Calculated properties

NiRu [No. 221] | GGA-PBE | electronic density of states near the Fermi level (within about 0.2 eV) 1.208 states/eV per atom | average Fermi velocity 4.027 10⁵ m/s
ordered GaP₀.₅As₀.₅ [No. 5] | GFN1-xTB (tight binding) (remark: without LO-TO splitting) | highest-frequency Γ mode without LO–TO splitting 319 cm⁻¹
NbVO₅ [No. 8] | GGA-PBEsol | mh* (harmonic average over directions) 2.093 m0
vacancy-ordered double perovskite Cs2PtCl6 [Fm-3m], +1.5% biaxial strain in the (001) plane, other dimensions held | GLLB-SC (remark: doubtful) | mh* (harmonic average over directions) 4.727 m0
Ca₂LaFeO₆ [No. 148] | PBE+U | magnetic moment per atom 0.30 Bohr magnetons per atom
Cd₃In₂O₆ [No. 160] | GGA-PBE | calculated energy band gap 0.00 eV
GaAl₂As₃ [No. 156], biaxially strained by -2.4% in the (0001) plane | GGA-PBEsol | atomic volume 22.2 Å³ per atom
ordered Na₀.₅Li₀.₅Cl [No. 123] | GGA-PBE | B0 27 GPa
disilicon dinitride oxide (Si₂N₂O) [No. 44] | GGA-PBEsol | atomic volume 12.1 Å³ per atom; vs expt.: Si2N2O (Cmc21): volume 11.70 Å³/atom (diffraction)
ordered AlP₀.₅As₀.₅ [No. 160], biaxially strained by +1.5% in the (0001) plane | GGA-PBEsol | static dielectric constant ε0 11.2
Mg₄Zn₃O₇ [No. 166], -1.5% uniaxial deformation along [1-100] | GGA-PBEsol | mh* (harmonic average over directions) 1.218 m0 | strain energy 1.874 meV per atom | tension-positive uniaxial stress -4.012 GPa
Li₄PCl [No. 166] | PET-OMat-S (machine-learned potential) | polycrystalline shear modulus in the Voigt-Reuss-Hill approximation 16.27 GPa | modulus of elasticity (Hill average) 39.54 GPa | elastic stiffness coefficient c11 65.72 GPa | elastic stiffness coefficient c12 14.21 GPa | elastic stiffness coefficient c13 5.18 GPa | elastic stiffness coefficient c33 37.90 GPa
Zn₃SeTe₂ [No. 156] | RPBE | calculated energy band gap 0.83 eV
Mn₄FeGaO₇ [No. 194] | PBE+U | atomic volume 12.8 Å³ per atom
InAlO3 [Cm] | GGA-PBEsol | electron band mass 0.26 m0
ordered In₀.₅Ga₀.₅As [No. 39], -1.5% uniaxial deformation along [001] | mBJ | calculated direct gap Eg,dir 0.918 eV; vs expt.: unstrained In0.5Ga0.5As (alloy, F-43m): band gap 0.81 eV
Heusler VMn₂Al [No. 225] | GGA-PBEsol (remark: doubtful; without LO-TO splitting) | highest-frequency Γ mode without LO–TO splitting 384 cm⁻¹
TaW2 [Fmmm], -2.4% biaxial strain in the (001) plane | GGA-PBE | electronic density of states near the Fermi level (within about 0.2 eV) 0.449 states/eV per atom | average Fermi velocity 7.593 10⁵ m/s | strain energy 26.65 meV per atom | mean in-plane stress (negative in compression) -11.13 GPa
CSi₅ [No. 157] | GFN1-xTB (tight binding) (remark: without LO-TO splitting) | highest-frequency Γ mode without LO–TO splitting 584 cm⁻¹
diniobium pentoxide (Nb₂O₅) [No. 65], -0.8% uniaxial deformation along [100] | SevenNet-0 (machine-learned potential) | atomic volume 14.4 Å³ per atom; vs expt.: unstrained Nb2O5 (C2/c): volume 11.91 Å³/atom (diffraction)
ordered AgAl₀.₅Ga₀.₅S₂ [No. 82] | PET-MAD-S 1.6 (machine-learned potential) | lowest zone-center optical phonon frequency (negative if imaginary) 42.50 cm⁻¹
ordered In₀.₅Ga₀.₅P [No. 156], ε_biax = +1.6% in the (0001) plane, all other strains zero | HSE06@PBE | calculated direct gap Eg,dir 1.211 eV; vs expt.: unstrained In0.5Ga0.5P (alloy, F-43m): band gap 1.98 eV
Sc₂AlGaSiO₈ [No. 8], biaxially strained by -1% in the (010) plane | GGA-PBEsol | lattice parameter along the a axis 11.37 Å | b-axis length 2.938 Å | lattice parameter c 9.567 Å | density 4.277 g/cm^3 | average nearest-neighbor distance ⟨dNN⟩ 1.856 Å | d_min(Sc–first shell) 1.936 Å
ordered Li₀.₅Na₀.₅Br [No. 123] | HSE06@PBE | calculated energy band gap 3.92 eV
ordered In₀.₅Ga₀.₅P₀.₂₅As₀.₇₅ [No. 6], ε_biax = -3.6% in the (001) plane, all other strains zero | GGA-PBEsol | strain energy 33.53 meV per atom | mean in-plane stress (negative in compression) -6.443 GPa
SnSSe [P2/m], +2% uniaxial strain along [001] | PBE+D3 | atomic volume 25.2 Å³ per atom
Fe₃PtCo₄ [No. 123] | MACE-MPA-0 (machine-learned potential) (remark: without LO-TO splitting) | highest-frequency Γ mode without LO–TO splitting 259 cm⁻¹
CSi₃O₈ [No. 65] | GGA-PBEsol | B0 247 GPa
Ni₂HgSn [No. 183] | GGA-PBEsol | electronic density of states near the Fermi level (within about 0.4 eV) 0.642 states/eV per atom | total-energy difference E − E(ordered P-6m2) 7.550 meV per atom
VCo₂Ni₁₃Ga₄ [No. 123] | GGA-PBE | largest local spin magnetic moment μ_spin 1.280 Bohr magnetons
Si₂GeO₆ [No. 21], +1.6% axial strain along [100] at fixed cross-section | GGA-PBE | tension-positive uniaxial stress 2.997 GPa
PbGa₂Te₄, atomically thin sheet | GGA-PBEsol | electronic density of states near the Fermi level (within about 0.2 eV) 0.245 states/eV per atom